Computed values

1. tetragonal O10Sr4Ti3 (space group I4/mmm), at 12 GPa: M06-2X computed band gap 6.97 eV [experiment: O10Sr4Ti3 (I4/mmm): band gap = 3.39 eV (film, 49.3 nm, in the basal plane, ellipsometry and reflectivity)]
2. Sn2SeTe, sheet, -2.4% biaxial strain in its plane: HSE12 computed band gap 0.48 eV
3. cubic NbPt2 (space group Fd-3m): rSCAN computed band gap 0.00 eV
4. rhombohedral Ba2BiI (space group R-3m): r2SCAN+rVV10 computed band gap 1.07 eV
5. tetragonal Ir8MnRe (space group P4/m), spins up-up-down: DFT-HSE06 computed band gap 0.00 eV
6. monoclinic Ag6Cu (space group C2/m), +5.4% shear strain between [100] and [010]: DFT-PBEsol computed band gap 0.00 eV
7. hexagonal barium monosulfide (BaS) (space group P6_3mc): DFT-HSE06 computed band gap 3.58 eV [experiment: BaS (Fm-3m): band gap = 3.88 eV]
8. orthorhombic SnTa2W3 (space group Cmmm): DFT (LDA) computed band gap 0.00 eV
9. hexagonal ClI3Ti (space group P6_3mc): r2SCANh computed band gap 2.81 eV
10. triclinic NbO6PbTa (space group P1): sX-LDA computed band gap 3.75 eV
11. tetragonal Al2Be8CoIr (space group P-4m2): DFT-PBEsol computed band gap 0.43 eV
12. monoclinic Co4NiRu (space group C2/m): DFT (LDA) computed band gap 0.00 eV
13. NbW4Mo5 (space group P4/mmm), +2% uniaxial strain along [001], other dimensions held: DFT-PBEsol computed band gap 0.00 eV
14. trigonal C4MoSiTa2 (space group P3m1): DFT-HSE06 computed band gap 0.00 eV
15. tetragonal Al2AuGeSr (space group I4mm), at 0.5 GPa: mBEEF computed band gap 0.00 eV
16. HfFePd6 (space group P4/mmm), -2.4% biaxial strain in the (001) plane: DFT (LDA) computed band gap 0.00 eV
17. orthorhombic Ga2SeTe2 (space group Imm2): M06 computed band gap 2.58 eV [experiment: Ga2SeTe2 (defect zincblende, vacancies without long-range order, F-43m): band gap = 1.27 eV (optical transmission and reflectance)]
18. tetragonal tantalum monophosphide (TaP) (space group I4_1md), -3% biaxial strain in the (100) plane: HISS computed band gap 0.00 eV [experiment: unstrained TaP (I41md): band gap = 0 eV (metallic, no gap)]
19. AgAs2BiSe6, freestanding sheet, on the lattice of AgP2BiSe6: revTPSS computed band gap 0.95 eV
20. monoclinic In2Ti5 (space group C2/m), -2% uniaxial strain along [001]: vdW-DF-C09 computed band gap 0.00 eV
21. orthorhombic Ag2GeHgSe4 (space group Pmn2_1), +2% biaxial strain in the (001) plane: DFT (LDA) computed band gap 0.00 eV
22. tetragonal AlInIr2Mg2Ti2 (space group P-4m2), +0.5% biaxial strain in the (001) plane: GW (G₀W₀@PBEsol) computed band gap 1.07 eV
23. orthorhombic La2LiMgRu2Si4 (space group C222): DFT-HSE06 computed band gap 0.00 eV
24. ferroelectric orthorhombic hafnium(IV) oxide, -1.5% uniaxial strain along [001]: DFT-HSE06 computed band gap 6.12 eV [experiment: unstrained HfO2 (phase not stated): band gap = 5.8 eV (approximate value)]